Simulation summary

- C3H5N5 [P21/c], at 4 GPa: r2SCAN+D3(BJ) average volume per atom 7.4 Å³/atom [observed: C3H5N5 (P21/c) at ambient pressure: volume 9.31 Å³/atom (295 K, diffraction)]
- Au2Ge3 [P63/mmc, #194]: PET-OMAD-S (machine-learned potential) average volume per atom 19.6 Å³/atom
- Ta2W3Al2 [R-3m]: r2SCAN meta-GGA average volume per atom 16.2 Å³/atom
- tetragonal scheelite BVO [I41/a, #88], uniaxial strain ε = -1% along [001]: HSE06 hybrid DFT average volume per atom 12.6 Å³/atom [observed: unstrained BiVO4 (Pbcn): volume 13.44 Å³/atom (diffraction)]
- Zn5OTe4 [I-4]: DFT-LDA average volume per atom 22.6 Å³/atom
- CrIrSc2O8 [Cmmm, #65]: PET-OMat-S (machine-learned potential) average volume per atom 11.6 Å³/atom
- PbNi5Ge [P4/mmm, #123]: DFT-LDA average volume per atom 12.6 Å³/atom
- Bi3SbTe6 [R-3m, #166], ordered, space group R-3m, 0% unlike pairs: GFN1-xTB (tight binding) average volume per atom 30.3 Å³/atom
- BiLaO2 [R-3m, #166]: r2SCAN meta-GGA average volume per atom 21.1 Å³/atom
- Au3AlO6 [P-1, #2]: GGA-PBEsol (remark: doubtful: it relaxed to a cell whose proportions differ from the given one's by over 8%) average volume per atom 12.1 Å³/atom
- SnSb2Te4 [R-3m, #166], P = 1.5 GPa: rev-vdW-DF2 average volume per atom 31.5 Å³/atom [observed: SnSb2Te4 (R-3m) at ambient pressure: volume 31.94 Å³/atom (diffraction)]
- C4H5IN2O [P-1, #2], (010)-plane biaxial strain: -4.5%: HSE06+D3 average volume per atom 11.5 Å³/atom [observed: unstrained C4H5IN2O (P-1): volume 12.42 Å³/atom (296 K, diffraction)]
- Na2NbBr4I2 [I4/mmm]: GGA-PBEsol average volume per atom 31.7 Å³/atom
- PbNiLi2O4 [P2/m, #10]: CHGNet 0.3.0 (machine-learned potential) average volume per atom 10.8 Å³/atom
- GaRhIrSc3 [I4/mmm, #139]: GGA-PBEsol average volume per atom 16.9 Å³/atom
- TiVMo2O6 [R3], -2% uniaxial strain along [0001]: GGA-PBEsol (remark: doubtful) average volume per atom 10.2 Å³/atom